{"formula": "Ba4OBr6", "sg": "P63mc", "case": "temperature: 300", "xc": "Boltzmann equation in r2SCAN+rVV10", "mean lattice thermal conductivity in r2SCAN with dispersion forces at 300 K [W/(m K)]": 0.72, "lattice thermal conductivity in its worst direction at 300 K by the Boltzmann equation in r2SCAN [W/(m K)]": 0.69, "ratio of the best direction's lattice thermal conductivity to the worst's at 300 K by the Boltzmann equation in r2SCAN": 1.06, "mean width of the phonons, as a share of their frequency, at 300 K by the Boltzmann equation in r2SCAN [%]": 2.7, "share of the lattice thermal conductivity that is tunnelling between modes at 300 K by the Boltzmann equation in r2SCAN [%]": 23}
{"formula": "CaCd2Sb2", "sg": "P-3m1", "case": "temperature: 300", "xc": "Boltzmann equation in r2SCAN+rVV10", "mean lattice thermal conductivity in r2SCAN with dispersion forces at 300 K [W/(m K)]": 2.19, "experimental value": "thermal conductivity = 1.06 W/(m K) (295 K, less the electrons' part, measured total less a negligible Wiedemann-Franz part)"}
{"formula": "BaCeAs2", "sg": "P63/mmc", "xc": "Boltzmann equation in r2SCAN+rVV10", "mean lattice thermal conductivity in r2SCAN with dispersion forces at 300 K [W/(m K)]": 7.04}
{"formula": "CaMg2Sb2", "sg": "P-3m1", "xc": "Boltzmann equation in r2SCAN+rVV10", "mean lattice thermal conductivity in r2SCAN with dispersion forces at 300 K [W/(m K)]": 5.89, "experimental value": "thermal conductivity = 4.55 W/(m K) (polycrystal, 295 K, laser flash)"}